Simulation summary

- barium lead zinc oxide (BaPb2Zn3O6) (C2, monoclinic): DFT (PBE) enthalpy of formation -1.44 eV/atom
- intermetallic ScTa2NbRe2 (Cm, monoclinic): DFT (r2SCAN) enthalpy of formation -0.21 eV/atom
- PtZrP2F2 (Pm, monoclinic), freestanding sheet, 1 layer thick: PBE+D3(BJ) enthalpy of formation -1.50 eV/atom
- intermetallic Ta2Ga3 (P4/m, tetragonal): DFT (PBEsol) enthalpy of formation -0.19 eV/atom
- Hg2Cd2SeTe3 (Cm, monoclinic): DFT (r2SCAN) enthalpy of formation -0.39 eV/atom
- intermetallic SrAg2Sn2 (I4/mmm, tetragonal): SevenNet-0 (machine-learned potential) (remark: doubtful: it relaxed to a cell whose proportions differ from the given one's by over 8%) enthalpy of formation -0.39 eV/atom
- Cu2GaBSe4 (I-4): PET-MAD-S 1.6+D3(BJ) (machine-learned potential) enthalpy of formation -0.37 eV/atom
- potassium sodium aluminum hydride (K2NaAlH6) (Fm-3m, cubic): PET-OMat-S (machine-learned potential) enthalpy of formation -0.27 eV/atom
- Fe2Ni3 (Immm): DFT (PBE) enthalpy of formation -0.07 eV/atom
- Pt2Pd2GeSi3 (Pm, monoclinic): PET-MAD-S 1.6 (machine-learned potential) enthalpy of formation -0.57 eV/atom
- SnPb4SeTeS3 (Imm2, orthorhombic): DFT (PBE) enthalpy of formation -0.46 eV/atom
- copper zinc scandium sulfide (CuZn2ScS4) (I-42m, tetragonal): DFT (PBE) enthalpy of formation -0.98 eV/atom
- SnGeSb2Te5 (Cm): DFT (PBE) enthalpy of formation -0.11 eV/atom
- Ge2Bi2Te5 (Cm): DFT (PBEsol) enthalpy of formation -0.10 eV/atom; vs measured: Ge2Bi2Te5 (P-3m1): formation enthalpy -210 kJ/mol (powder, 298 K, EMF of concentration cells)
- VMn2AlO6 (R3): DFT (PBE) (remark: not the ground state) enthalpy of formation -2.09 eV/atom
- m-zirconium(IV) oxide: SevenNet-l3i5+D3(BJ) (machine-learned potential) enthalpy of formation -3.41 eV/atom; vs measured: formation enthalpy -1080 kJ/mol (monoclinic, 298 K)
- GaAl2BNP3 (Amm2, orthorhombic): DFT (PBE) (remark: doubtful: it includes the strain energy of another functional's geometry) enthalpy of formation -0.48 eV/atom
- zirconium iron germanide (ZrFe6Ge6) (P6/mmm, hexagonal): DFT (PBEsol) enthalpy of formation -0.35 eV/atom
- Ga4Sb2AsP (P-42m): DFT (r2SCAN) enthalpy of formation -0.30 eV/atom
- Bi2Sb4TeSe8, freestanding sheet: PET-OMAD-S (machine-learned potential) enthalpy of formation -0.25 eV/atom
- RbK2CsN2O16Br2 (C222, orthorhombic): MACE-MPA-0 (machine-learned potential) enthalpy of formation -0.52 eV/atom
- NbTa5C3N3 (Amm2, orthorhombic): PET-OMAD-S (machine-learned potential) enthalpy of formation -0.80 eV/atom
- NbRu2Al (P4/mmm): DFT (PBEsol) (remark: doubtful: it includes the strain energy of another functional's geometry) enthalpy of formation -0.56 eV/atom
- Ag2As2S3Se3 (Cm, monoclinic): PBE+rVV10L (remark: doubtful: it includes the strain energy of another functional's geometry) enthalpy of formation 0.00 eV/atom